With GGA-PBE, we obtain for WC-type molybdenum phosphide (-2% biaxial strain in the (10-10) plane) (remark: without LO-TO splitting) a top zone-centre optical mode of 417 1/cm. Measurements on unstrained MoP (P-6m2) find a highest zone-centre phonon of 409 cm⁻¹ (single crystal, Raman at room temperature).

With r2SCAN meta-GGA, we obtain for SnSi3 (P3m1) (+1.2% uniaxial strain along [1-100]) (remark: without LO-TO splitting) a top zone-centre optical mode of 466 1/cm.

Calculations on Ge3Si (P-3m1, #164) (+2% biaxial strain in the (11-20) plane, other dimensions held) with Tersoff (force field) (remark: without LO-TO splitting) yield a top zone-centre optical mode of 410 1/cm.

With GGA-PBE, we obtain for NbGeO4 (Cmmm, #65) (remark: without LO-TO splitting) a top zone-centre optical mode of 702 1/cm.

With DFT-LDA, we obtain for Ge5Si (Imm2, #44) (-0.75% biaxial strain in the (001) plane) (remark: without LO-TO splitting) a top zone-centre optical mode of 401 1/cm.

Calculations on Cu2O (Pn-3m) (-1.2% biaxial strain in the (001) plane) with MACE-MPA-0 (machine-learned potential) (remark: without LO-TO splitting) yield a top zone-centre optical mode of 606 1/cm. Measurements on unstrained Cu2O (Pn-3m) find a highest zone-centre phonon of 79 meV (Γ4- (Γ15-) mode).

Calculations on Ge2SnTiO6 (P4/mmm, #123) with MACE-MPA-0 (machine-learned potential) (remark: without LO-TO splitting) yield a top zone-centre optical mode of 809 1/cm.

With GGA-PBEsol, we obtain for GaAlPSb (Pmm2, #25) (remark: without LO-TO splitting) a top zone-centre optical mode of 396 1/cm.

With PET-OMat-S (machine-learned potential), we obtain for Mn2PdZn (P4/mmm, #123) (remark: not the ground state; without LO-TO splitting) a top zone-centre optical mode of 225 1/cm.

Calculations on calcium titanate (CaTiO3) (P4mm, #99) with GGA-PBEsol (remark: without LO-TO splitting) yield a top zone-centre optical mode of 652 1/cm.

With MACE-MPA-0+D3(BJ) (machine-learned potential), we obtain for AlGaP2S8 (C2) (remark: without LO-TO splitting) a top zone-centre optical mode of 529 1/cm.

With GGA-PBE, we obtain for Cu2InGaO4 (P-6m2) (-0.75% uniaxial strain along [0001]) (remark: without LO-TO splitting) a top zone-centre optical mode of 703 1/cm.

Calculations on Zr2SiC3 (Cm, #8) with PET-OMat-S (machine-learned potential) (remark: without LO-TO splitting) yield a top zone-centre optical mode of 997 1/cm.

Calculations on zinc oxide (ZnO) (+0.5% uniaxial strain along [11-20]) with PET-MAD-S 1.6 (machine-learned potential) (remark: without LO-TO splitting) yield a top zone-centre optical mode of 543 1/cm. As measured, unstrained ZnO (P63mc) has a highest zone-centre phonon of 551.7 cm⁻¹ (single crystal, 10 K, inelastic neutron scattering).

With EAM (force field), we obtain for FeCo2Pd (P4/mmm, #123) (remark: without LO-TO splitting) a top zone-centre optical mode of 268 1/cm.

With rigid-ion Morse (force field), we obtain for orthorhombic BTO (+1.2% biaxial strain in the (100) plane) (remark: doubtful; without LO-TO splitting) a top zone-centre optical mode of 644 1/cm. As measured, unstrained BaTiO3 (Amm2) has a highest zone-centre phonon of 532 cm⁻¹ (Raman scattering).